Calculated properties

Compound; Symmetry; Method; Result; measured
β-HfB2O5; -; HSE06+D3; "a 4.360 Å; lattice constant b 6.865 Å; c 8.912 Å; lattice parameter β 90.79 deg"; a = 4.384, b = 6.905, c = 8.973 Å (X-ray diffraction, on the paper's own axes)
rock-salt CsH; Fm-3m; BEEF-vdW; compression modulus 9 GPa; bulk modulus = 8 GPa (powder, high-pressure X-ray diffraction)